First-principles data

Formula, Symmetry, System, Functional, Volume [Å³ per atom], lab value
Pt2Ni2SiGe3, No. 6, -, GGA-PBE, 15.1, -
Mg3Sn3S5Se, No. 156, -, PET-OMAD-S (machine-learned potential), 21.0, -
TaNbTiN3, P-6m2, +1% uniaxial strain along [11-20], PET-OMat-S (machine-learned potential), 10.5, -
TiNbNi4Al2, P4/mmm, -, GGA-PBE, 13.1, -
silicon(IV) selenide, No. 72, -, r2SCAN+D3(BJ), 28.0, volume = 28.28 Å³/atom (diffraction)
calcite-type manganous carbonate, -, -1% isotropic strain within the (10-10) plane, GGA-PBE, 10.4, "unstrained MnCO3 (R-3c): volume = 10.29 Å³/atom (295 K, diffraction)"
Nb2CSi, Pmmn, -, PET-OMat-S (machine-learned potential), 14.4, -
PdNiSi2, Pmm2, -, GGA-PBEsol, 12.7, -